DFT results

BiSbSeTe2 (R3m), at 1.5 GPa by PBE+D3 → lowest zone-center optical phonon frequency (negative if imaginary) 47.75 cm^-1
cubic ordered Na0.75Li0.25Cl (P-43m) by PBE → lowest zone-center optical phonon frequency (negative if imaginary) 61.53 cm^-1, average ε_∞ 2.162, isotropically averaged refractive index n(λ → ∞) 1.470, optical anisotropy Δn (n_e − n_o) 0.000
InCrO3 (R3c), -2% biaxial strain in the (11-20) plane by PET-OMat-S (machine-learned potential) → energy relative to the unstrained structure 7.684 meV atom⁻¹, average in-plane normal stress (+ tensile, − compressive) -5.443 GPa
rhombohedral Sn2SO3 (R-3m) by MACE-MPA-0 (machine-learned potential) → elastic modulus C44 36.69 GPa, ν_H 0.275, longitudinal wave velocity of the polycrystalline aggregate 4.609 km s⁻¹, shear sound speed (polycrystalline) 2.567 km s⁻¹, Debye temperature Θ_D from the average sound velocity 330.4 K
trigonal ZrVO4 (P-3m1) by PBE+D3(BJ) → density of states within about 0.2 eV of the Fermi energy 0.448 states/eV per atom, electron spin polarization in an energy window around E_F 100 %, highest spin moment of any atom 1.099 μB
KI (Fm-3m), at 3 GPa by r2SCAN+D3(BJ) → V/N 37.0 Å3/atom; vs experimental value: KI (Fm-3m) at ambient pressure: volume 44.09 Å³/atom (diffraction)
cubic double perovskite Ba2BiSbO6 by MACE-MPA-0+D3(BJ) (machine-learned potential) → V/N 16.1 Å3/atom; vs experimental value: volume 15.79 Å³/atom (diffraction)
cubic Na2CdGe (F-43m) by PBE+SOC → density of states within about 0.2 eV of the Fermi energy 0.123 states/eV per atom
cubic HfO2 (Fm-3m) by HSE06@PBE → computed E_g 5.63 eV; vs experimental value: HfO2 (monoclinic, P21/c): band gap 5.31 eV (powder, 300 K, diffuse reflectance)
CsSr2AsCl2 (P-6m2), +1.5% shear strain between [0001] and [1-100] by PBEsol → energy relative to the unstrained structure 0.268 meV atom⁻¹, τ_shear 0.174 GPa
scandium aluminate perovskite, biaxially strained by +1.2% in the (001) plane by PBE (remark: without LO-TO splitting) → highest Γ-point phonon frequency 673 cm^-1
rhombohedral ordered In0.75Ga0.25P (R3m), +2% uniaxial deformation along [0001], cell otherwise fixed by PBE → energy relative to the unstrained structure 3.623 meV atom⁻¹, uniaxial stress (tension positive) 2.378 GPa
cubic ordered Si0.375Ge0.625 (P-43m) by PET-MAD-S 1.6 (machine-learned potential) → V/N 21.8 Å3/atom
orthorhombic GaScAl2O6 (Pmma), Pmma configuration, 67% heteroatomic pairs by r2SCAN → density ρ 4.704 g cm⁻³, mean NN distance 1.877 Å, lattice constant a 7.445 Å, cell parameter along the b axis 5.168 Å, lattice parameter c 4.856 Å
orthorhombic InGa3N3Sb (Pmm2), +1.6% strain applied along the [100] axis by GFN1-xTB (tight binding) → energy relative to the unstrained structure 0.776 meV atom⁻¹, uniaxial stress (tension positive) 0.734 GPa
hexagonal ordered Sr0.5Ca0.5Pt5 (P6/mmm) by LDA → density of states within about 0.4 eV of the Fermi energy 0.718 states/eV per atom
trigonal HfW4NbC6 (P3m1) by PBEsol → computed E_g 0.00 eV
tetragonal VNbO4 (P-4m2), in the ScNbO4 lattice by LDA → total magnetic moment per atom 0.33 μB per atom
tetragonal NbWO5 (I4mm), at a pressure of 6 GPa by PBEsol → lattice constant a 5.225 Å, lattice parameter c 8.999 Å, density ρ 4.823 g cm⁻³, mean NN distance 1.852 Å, shortest bond length from Nb to its first coordination sphere 1.866 Å, longest Nb–X distance (X = first-shell neighbor) 1.916 Å
cubic Fe7Co (Im-3m), biaxially strained by -1% in the (001) plane by EAM (force field) → energy relative to the unstrained structure 1.361 meV atom⁻¹, average in-plane normal stress (+ tensile, − compressive) -1.856 GPa
lonsdaleite (C) (P63/mmc) by revPBE+D3(BJ) → V/N 5.6 Å3/atom; vs experimental value: volume 5.66 Å³/atom (diffraction)
rhombohedral Bi3Sb5 (R3m) by SevenNet-l3i5 (machine-learned potential) → incompressibility 39 GPa
TiC (P-6m2) by LDA → V/N 10.3 Å3/atom; vs experimental value: TiC (Fm-3m): volume 10.13 Å³/atom (diffraction)
trigonal TiMoN2 (P3m1) by r2SCAN → density of states within about 0.2 eV of the Fermi energy 0.404 states/eV per atom, electron spin polarization in an energy window around E_F -13.33 %, highest spin moment of any atom 0.455 μB